Calculated properties

Crystal  Symmetry  System  Method  Calculated bandgap [eV]  expt.
PbSeSnTe  Amm2  -1% biaxial strain in the (010) plane  mTASK  0.56  -
strontium beryllium nitride (SrBe₂N₂)  I4/mcm  on the lattice of BaBe2N2  DFT (r2SCAN)  1.23  -
HTeTl  P1̄  +0.8% biaxial strain in the (100) plane  hybrid DFT (HSE06)  0.44  -
magnesium mercury zinc oxide (Mg₃Hg₃Zn₂O₈)  P4mm  on the lattice of Mg3Cd3Zn2O8  hybrid DFT (HSE06)  0.00  -
OSr₃Te₂  P3̄m1  -  DFT (r2SCAN)  1.76  -
platinum nickel silicide (PtNiSi)  P4/nmm  -  HISS+SOC  0.00  PtNiSi (P-62m): band gap 0 eV (metallic, no gap)
Au-Zn compound Au₃Zn₂  Immm  -  HSE12  0.00  -
Cd2Zn3O5  Cm  -1.2% uniaxial strain along [100]  hybrid DFT (HSE06)  1.61  Cd0.4Zn0.6O (alloy, wurtzite, P63mc): optical gap 2.95 eV (direct, electrodeposited polycrystalline film, optical transmission)
ordered Ba₀.₂₅Sr₀.₇₅O  Pm3̄m  +1% biaxial strain in the (001) plane  HISS  4.49  -
magnesium cadmium zinc selenide (Mg₂CdZn₂Se₅)  R3m  +1% biaxial strain in the (0001) plane  GW (G₀W₀@r²SCAN)  2.43  -
MgZrN2  R-3m  +1% biaxial strain in the (0001) plane  LC-ωPBE  6.97  -
lutetium gallium aluminum nitride (Lu₂GaAl₂N₅)  I4̄m2  -  hybrid DFT (HSE06)  2.95  -
AlAs₂Ga₂P  Imm2  -  DFT (r2SCAN)  1.60  -
As₆C₆Mn₂Ru  P3̄1m  -  N12  0.00  -
MoPd5  P-62m  -  r²SCAN+SOC  0.00  -
Mg-Ir compound MgIr₃  Imm2  -2.25% biaxial strain in the (001) plane  hybrid DFT (HSE06)  0.00  -